Computed values

Calculations on a S antisite on the Se site in GeSeS (space group P21/c, monoclinic) (in the growth that favours it most) with r2SCAN+rVV10 with HSE06 band edges yield an energy of formation for net charge 0 with the electron chemical potential at the VBM of 0.04 eV.
With HSE06, we obtain for a F dopant on a S site in Al2CS (space group P-4m2, tetragonal) a (+1/0) donor level above the valence band of 1.15 eV and a (+1/0) donor level below the conduction band of 0.04 eV.
With r2SCAN, we obtain for a (001)-oriented EuMgPb surface (space group Pnma, orthorhombic) (outermost layer Eu, subsurface Pb) an electron work function of 2.8 eV.
With r2SCAN+U, we obtain for BaGd2CoO5 (space group Immm, orthorhombic) a V/N of 14 Å³ per atom. When it is measured, the volume is 14.26 Å³/atom (diffraction).